Calculated properties

BiSe (space group I4/mmm, No. 139) by rev-vdW-DF2 => cell volume per atom 30.3 Å³ per atom [measured: BiSe (Fm-3m): volume = 26.87 Å³/atom (diffraction)]
Li6Hf2Zr5TiNi8In6Pb2 (space group Cm, No. 8) by HSE06 => cell volume per atom 17.6 Å³ per atom
La2Lu(BO3)3 (space group P21/c) by r2SCAN => cell volume per atom 11.9 Å³ per atom
B2 VRu (space group Pm-3m, No. 221) by r2SCAN => cell volume per atom 13.4 Å³ per atom [measured: volume = 13.37 Å³/atom (diffraction)]
Pd9S8 (space group Fm-3m) by LDA => cell volume per atom 17.6 Å³ per atom
ZrNbC2 (space group P6_3/mmc, No. 194) by r2SCAN => cell volume per atom 12.1 Å³ per atom
Sn2GeRuS4 (space group Cmc2_1, No. 36) by r2SCAN => cell volume per atom 23.7 Å³ per atom
Mg3B4O (space group R-3m, No. 166) by r2SCAN => cell volume per atom 9.5 Å³ per atom
TcGa2Sn (space group P-42_1m, No. 113) by r2SCAN+rVV10 => cell volume per atom 19.4 Å³ per atom
Sr2Mg(BO3)2 (space group R-3m, No. 166) by r2SCAN+rVV10 => cell volume per atom 11.1 Å³ per atom [measured: Sr2Mg(BO3)2 (C2/m): volume = 11.35 Å³/atom (113 K, diffraction)]
YBi6S4 (space group R-3m, No. 166) by r2SCAN => cell volume per atom 30.5 Å³ per atom
MgCoMo4O8 (space group F-43m, No. 216) by r2SCAN+U => cell volume per atom 12.1 Å³ per atom